DFT results

formula, space group, system, measured, theory, remark, result
tetragonal Cs2Na2OAt2, I4/mmm, -, -, r2SCAN+D3(BJ), -, electron effective mass m* 0.27 m_0
cinnabar-type CdTe, P3121, -0.5% uniaxial strain along [1-100], -, r2SCAN, -, softest optical mode frequency at q = 0 (negative if unstable) 16.55 1/cm
tetragonal TiGaAs, P4/nmm, -, -, mBEEF, -, average DOS within approximately ±0.2 eV of the Fermi level 0.648 states/eV per atom
rhombohedral CoGa, R-3m, -, -, PET-OMAD-S (machine-learned potential), -, bulk modulus B 181 GPa
MgCd4S2Se3, Imm2, +3% biaxial strain in the (001) plane, -, PBEsol, doubtful, mean electronic dielectric constant ε_∞ 6.693; long-wavelength index of refraction (isotropic average) 2.587
monoclinic MoO3, Cc, -, "MoO3 (orthorhombic alpha, Pnma): highest zone-centre phonon 994 cm⁻¹ (powder, micro-Raman)", r2SCAN, without LO-TO splitting, top zone-centre optical mode 1027 1/cm
SrPdZn, P-6m2, -, -, MS2, doubtful: the cell isn't fully relaxed, average DOS within approximately ±0.2 eV of the Fermi level 2.591 states/eV per atom; average Fermi velocity 1.148 10⁵ m/s
trigonal TiNb3S5Se3, P3m1, -, -, optPBE-vdW, -, V/N 21.4 Å³/atom
tetragonal VTa3, P4/mmm, fixed VW3 cell, -, MS2, -, average DOS within approximately ±0.2 eV of the Fermi level 1.348 states/eV per atom; average Fermi velocity 4.933 10⁵ m/s
monoclinic BSCl, P21/m, -, -, rev-vdW-DF2, -, V/N 18.4 Å³/atom
GaAl3N2Sb2, P3m1, -, -, LDA, doubtful: it includes the strain energy of another functional's geometry, E_f -0.35 eV per atom
tetragonal ordered RhGa0.25Al0.75, P4/mmm, -, -, r2SCAN, -, V/N 13.3 Å³/atom
Cl3F, Cmc21, at 6 GPa, -, PET-OMAD-S+D3(BJ) (machine-learned potential), -, softest optical mode frequency at q = 0 (negative if unstable) -29.63 1/cm
trigonal SnGeSi4, P3m1, +0.8% uniaxial strain parallel to [0001], -, PBEsol, -, average DOS within approximately ±0.4 eV of the Fermi level 0.111 states/eV per atom; strain energy E_s 0.668 meV per atom; tension-positive uniaxial stress 1.154 GPa
zinc-blende Si0.5Ge0.5, F-43m, under biaxial strain of +2.4% in the (111) plane, -, LC-ωPBE, -, V/N 21.1 Å³/atom
orthorhombic Au3NbSe2Te2, Cmm2, -, -, r2SCAN, -, electron effective mass m* 0.33 m_0
rhombohedral ordered Hg0.4Mg0.6S, R3m, -, -, HSE06, -, calculated band-gap energy 1.87 eV
rhombohedral Zr2CO, R-3m, "[0001] axis strained by +1%, remaining dimensions unchanged", -, LDA, -, average DOS within approximately ±0.2 eV of the Fermi level 0.303 states/eV per atom; average Fermi velocity 6.430 10⁵ m/s
trigonal Al2TaC3, P-3m1, fixed Zr2TaC3 cell, -, PET-OMat-S (machine-learned potential), -, softest optical mode frequency at q = 0 (negative if unstable) -81.24 1/cm
PdIn, Pm-3m, -2% biaxial strain in the (111) plane, -, PET-MAD-S 1.6 (machine-learned potential), -, softest optical mode frequency at q = 0 (negative if unstable) 121.4 1/cm
HfMoSi, Ima2, -, -, AM05, -, average DOS within approximately ±0.2 eV of the Fermi level 0.568 states/eV per atom
L12 TiPd3, -, under biaxial strain of +1.5% in the (111) plane, -, OFR2, "doubtful: the average over energy may be far from the value at the Fermi level itself, and can even change the other way", average DOS within approximately ±0.2 eV of the Fermi level 0.521 states/eV per atom
Zr2V2CN, P2/m, -, -, SG4, -, E_f -0.86 eV per atom
tetragonal ScPt2In, P4/mmm, -, -, SOGGA, -, E_f -0.87 eV per atom
trigonal ordered YIn1.5Ga1.5N4, P3m1, -, -, PET-OMAD-S (machine-learned potential), -, arithmetic mean of the Voigt and Reuss shear moduli 42.97 GPa; Hill-averaged Young's modulus 116.5 GPa; stiffness matrix element C11 202.4 GPa; stiffness matrix element C12 93.79 GPa; stiffness matrix element C13 96.67 GPa; stiffness matrix element C33 235.6 GPa
tetragonal AgBi2AsS2, I-4m2, 1 GPa, -, r2SCAN, -, average DOS within approximately ±0.2 eV of the Fermi level 0.240 states/eV per atom
monoclinic Li2AcBSe3S, Cm, -, -, r2SCAN, -, low-frequency dielectric constant 11.4
Mg2GaBiO6, R3, -1.5% biaxial strain in the (10-10) plane, -, PBEsol0, -, calculated smallest valence-to-conduction band gap at the same k-point 3.929 eV; strain energy E_s 5.057 meV per atom; mean in-plane stress (negative in compression) -4.935 GPa
monoclinic Sn5GeSi3C3, Cm, "(010) plane strained biaxially by +2%, remaining dimensions unchanged", -, r2SCAN, -, softest optical mode frequency at q = 0 (negative if unstable) 76.09 1/cm
tetragonal TaVMoRu, P4mm, "(100) plane strained biaxially by +1.5%, remaining dimensions unchanged", -, PET-MAD-S 1.6 (machine-learned potential), without LO-TO splitting, top zone-centre optical mode 270 1/cm
monoclinic YPb2BiO6, C2/m, -, -, r2SCAN, without LO-TO splitting, top zone-centre optical mode 664 1/cm
tetragonal NbRh2Hg, I4/mmm, under biaxial strain of +2% in the (001) plane, -, PBEsol, without LO-TO splitting, top zone-centre optical mode 178 1/cm